Calculated properties

PET-MAD-S 1.6 (machine-learned potential) gives triclinic CdHg<sub>3</sub>Zn<sub>2</sub>Te<sub>6</sub> (space group #1) a shear modulus (Hill average) of 16.35 GPa, a Young's modulus (Hill average) of 43.40 GPa, a highest zone-centre vibration of the computed cell of 174.7 cm⁻¹, an energy of mixing from Cd2ZnTe3 and Hg2ZnTe3 in the Cc structure of 0.302 meV/atom, a Poisson's ratio (Hill average) of 0.327 and a longitudinal speed of sound in a polycrystal of 3.065 km/s. DFT-PBE gives hexagonal TaNbN<sub>2</sub> (space group #187) a shear modulus (Hill average) of 228.2 GPa, a Young's modulus (Hill average) of 555.3 GPa, an elastic constant C11 of 603.1 GPa, an elastic constant C12 of 201.9 GPa, an elastic constant C13 of 138.3 GPa and an elastic constant C33 of 786.0 GPa. MACE-MPA-0 (machine-learned potential) gives hexagonal LuHf<sub>2</sub>Zr (space group #187) a shear modulus (Hill average) of 40.89 GPa, a Young's modulus (Hill average) of 104.6 GPa, an elastic constant C11 of 138.6 GPa, an elastic constant C12 of 64.97 GPa, an elastic constant C13 of 42.55 GPa and an elastic constant C33 of 135.1 GPa. MACE-MPA-0+D3(BJ) (machine-learned potential) predicts that La2ScAlO6 (space group R-3) has a shear modulus (Hill average) of 79.37 GPa, a Young's modulus (Hill average) of 207.9 GPa, a highest zone-centre vibration of the computed cell of 701.7 cm⁻¹, a Poisson's ratio (Hill average) of 0.309, a longitudinal speed of sound in a polycrystal of 6.829 km/s and a transverse speed of sound in a polycrystal of 3.587 km/s. DFT-PBE gives rhombohedral InGaAl2O6 (space group R3) a shear modulus (Hill average) of 101.2 GPa, a Young's modulus (Hill average) of 258.1 GPa, a highest zone-centre vibration of the computed cell of 671.1 cm⁻¹, an energy of mixing from InAlO3 and GaAlO3 in the R3c structure of 15.06 meV/atom, a Poisson's ratio (Hill average) of 0.275 and a longitudinal speed of sound in a polycrystal of 7.662 km/s. PET-OMat-S (machine-learned potential) gives triclinic Li<sub>2</sub>Sb<sub>2</sub>SeS<sub>3</sub> (space group #1) a shear modulus (Hill average) of 13.38 GPa, a Young's modulus (Hill average) of 32.83 GPa, a highest zone-centre vibration of the computed cell of 278.4 cm⁻¹, a Poisson's ratio (Hill average) of 0.227, a longitudinal speed of sound in a polycrystal of 3.085 km/s and a transverse speed of sound in a polycrystal of 1.834 km/s. MACE-MPA-0 (machine-learned potential) gives monoclinic La<sub>2</sub>YScO<sub>6</sub> (space group #6) a shear modulus (Hill average) of 35.92 GPa, a Young's modulus (Hill average) of 93.49 GPa, a highest zone-centre vibration of the computed cell of 560.9 cm⁻¹, a Poisson's ratio (Hill average) of 0.302, a longitudinal speed of sound in a polycrystal of 5.039 km/s and a transverse speed of sound in a polycrystal of 2.686 km/s. PET-OMAD-S (machine-learned potential) gives In2Ga4P2SbAs3 (space group P1) a shear modulus (Hill average) of 31.73 GPa, a Young's modulus (Hill average) of 81.06 GPa, a highest zone-centre vibration of the computed cell of 353.2 cm⁻¹, an energy of mixing from InGa2PAs2 and InGa2PSb2 in the Imm2 structure of 7.095 meV/atom, a Poisson's ratio (Hill average) of 0.277 and a Vickers hardness (empirical estimate) of 4.792 GPa. GFN1-xTB (tight binding) gives tetragonal SiGeC<sub>2</sub> (space group #115) a shear modulus (Hill average) of 123.7 GPa, a Young's modulus (Hill average) of 303.2 GPa, an energy of mixing from SiC and GeC in the F-43m structure of -76.67 meV/atom, a Poisson's ratio (Hill average) of 0.226, a longitudinal speed of sound in a polycrystal of 8.910 km/s and a transverse speed of sound in a polycrystal of 5.301 km/s. MACE-MPA-0 (machine-learned potential) predicts that orthorhombic PtCuSn<sub>2</sub> (space group #58) has a shear modulus (Hill average) of 32.93 GPa and a Young's modulus (Hill average) of 88.85 GPa. DFT-PBE gives monoclinic HfGeO<sub>4</sub> (space group #13) a shear modulus (Hill average) of 52.94 GPa, a Young's modulus (Hill average) of 143.9 GPa, a highest zone-centre vibration of the computed cell of 815.9 cm⁻¹, a Poisson's ratio (Hill average) of 0.359, a longitudinal speed of sound in a polycrystal of 5.873 km/s and a transverse speed of sound in a polycrystal of 2.753 km/s. SevenNet-0 (machine-learned potential) gives cubic Cs2ScInF6 (space group Fm-3m, no. 225) a shear modulus (Hill average) of 11.62 GPa, a Young's modulus (Hill average) of 31.46 GPa, an elastic constant C11 of 66.03 GPa, an elastic constant C12 of 20.76 GPa, an elastic constant C44 of 7.18 GPa and a Poisson's ratio (Hill average) of 0.354. PET-MAD-S 1.6 (machine-learned potential) predicts that orthorhombic Hf<sub>3</sub>Zr<sub>2</sub>N<sub>5</sub> (space group #71) has a shear modulus (Hill average) of 129.8 GPa, a Young's modulus (Hill average) of 325.3 GPa and a Poisson's ratio (Hill average) of 0.253. When CdS (P63mc) is measured, the Young's modulus is 42 GPa. When CdS (hexagonal, P63mc) is measured, the shear modulus is 15 GPa (293 K, polycrystal average from single-crystal data) and the Poisson's ratio is 0.38 (polycrystal, 293 K). PET-OMat-S (machine-learned potential) predicts that zinc-blende CdS has a shear modulus (Hill average) of 18.52 GPa, a Young's modulus (Hill average) of 49.81 GPa, an elastic constant C11 of 67.72 GPa, an elastic constant C12 of 46.35 GPa, an elastic constant C44 of 26.77 GPa and a Poisson's ratio (Hill average) of 0.345. DFT-PBEsol predicts that Pb6SeSTe4 (space group Cmmm) has a shear modulus (Hill average) of 27.05 GPa, a Young's modulus (Hill average) of 68.16 GPa, a highest zone-centre vibration of the computed cell of 176.6 cm⁻¹, a Poisson's ratio (Hill average) of 0.260, a longitudinal speed of sound in a polycrystal of 3.184 km/s and a transverse speed of sound in a polycrystal of 1.814 km/s. Stillinger-Weber (force field) predicts that triclinic CdHgZnTe<sub>3</sub> (space group #1) has a shear modulus (Hill average) of 18.06 GPa, a Young's modulus (Hill average) of 47.89 GPa, a highest zone-centre vibration of the computed cell of 260.1 cm⁻¹, an energy of mixing from Cd2ZnTe3 and Hg2ZnTe3 in the Cc structure of -0.041 meV/atom, a Poisson's ratio (Hill average) of 0.326 and a longitudinal speed of sound in a polycrystal of 3.253 km/s. TPSS gives tetragonal Na<sub>2</sub>BrCl (space group #123) a shear modulus (Hill average) of 13.55 GPa, a Young's modulus (Hill average) of 34.00 GPa, an energy of mixing from NaCl and NaBr in the Fm-3m structure of 10.99 meV/atom, a Poisson's ratio (Hill average) of 0.255, a longitudinal speed of sound in a polycrystal of 3.921 km/s and a transverse speed of sound in a polycrystal of 2.249 km/s. MACE-MPA-0+D3(BJ) (machine-learned potential) gives trigonal Ga<sub>3</sub>Al<sub>3</sub>As<sub>3</sub>Sb<sub>2</sub>P (space group #157) a shear modulus (Hill average) of 33.93 GPa, a Young's modulus (Hill average) of 88.51 GPa, a highest zone-centre vibration of the computed cell of 388.2 cm⁻¹, an energy of mixing from GaAlAsSb and GaAlAsP in the P3m1 structure of -10.16 meV/atom, a Poisson's ratio (Hill average) of 0.304 and a Vickers hardness (empirical estimate) of 5.124 GPa. MACE-MPA-0 (machine-learned potential) gives orthorhombic PdPtGeSi (space group #31) a shear modulus (Hill average) of 50.40 GPa, a Young's modulus (Hill average) of 135.4 GPa, a highest zone-centre vibration of the computed cell of 339.6 cm⁻¹, an energy of mixing from Pd2GeSi and Pt2GeSi in the Pmn21 structure of -15.23 meV/atom, a Poisson's ratio (Hill average) of 0.343 and a longitudinal speed of sound in a polycrystal of 4.463 km/s. MEAM (force field) gives D03 Fe3Co (space group Fm-3m) a shear modulus (Hill average) of 79.83 GPa, a Young's modulus (Hill average) of 210.8 GPa, an energy of mixing from Fe and Co in the Im-3m structure of -30.72 meV/atom, a Poisson's ratio (Hill average) of 0.321, a longitudinal speed of sound in a polycrystal of 6.114 km/s and a transverse speed of sound in a polycrystal of 3.142 km/s. DFT-r2SCAN gives K4CdP2 (space group R-3m) a shear modulus (Hill average) of 8.68 GPa, a Young's modulus (Hill average) of 22.39 GPa, an elastic constant C11 of 31.52 GPa, an elastic constant C12 of 10.71 GPa, an elastic constant C13 of 8.19 GPa and an elastic constant C33 of 43.29 GPa. Measurements on HgSe (F-43m) find a shear modulus of 14.8 GPa (isotropic average of measured elastic constants), a C11 of 62.2 GPa (zinc blende, 292 K, ultrasound), a C12 of 46.4 GPa (ultrasonic), a C44 of 22 GPa (cubic) and a Poisson's ratio of 0.361 (isotropic average of measured elastic constants). PBE+D4 gives tiemannite (HgSe) (remark: doubtful) a shear modulus (Hill average) of 10.09 GPa, a Young's modulus (Hill average) of 28.27 GPa, an elastic constant C11 of 53.61 GPa, an elastic constant C12 of 44.84 GPa, an elastic constant C44 of 17.44 GPa and a Poisson's ratio (Hill average) of 0.401. DFT-PBEsol predicts that orthorhombic ScAlN<sub>2</sub> (space group #59) has a shear modulus (Hill average) of 163.9 GPa, a Young's modulus (Hill average) of 397.8 GPa, a Poisson's ratio (Hill average) of 0.213, a longitudinal speed of sound in a polycrystal of 10.31 km/s, a transverse speed of sound in a polycrystal of 6.228 km/s and an elastic Debye temperature of 957.4 K. Experimentally, GaAs (F-43m) has a shear modulus of 48.8 GPa (zincblende, isotropic polycrystal average), a Young's modulus of 117 GPa, a C11 of 119 GPa (zincblende, 300 K, recommended value), a C12 of 53.8 GPa (zinc blende, 300 K), a C44 of 59.4 GPa (zincblende, single crystal, pure) and a Poisson's ratio of 0.24. DFT-PBEsol gives zinc-blende GaAs (space group F-43m) a shear modulus (Hill average) of 43.01 GPa, a Young's modulus (Hill average) of 107.0 GPa, an elastic constant C11 of 109.6 GPa, an elastic constant C12 of 49.62 GPa, an elastic constant C44 of 54.79 GPa and a Poisson's ratio (Hill average) of 0.244.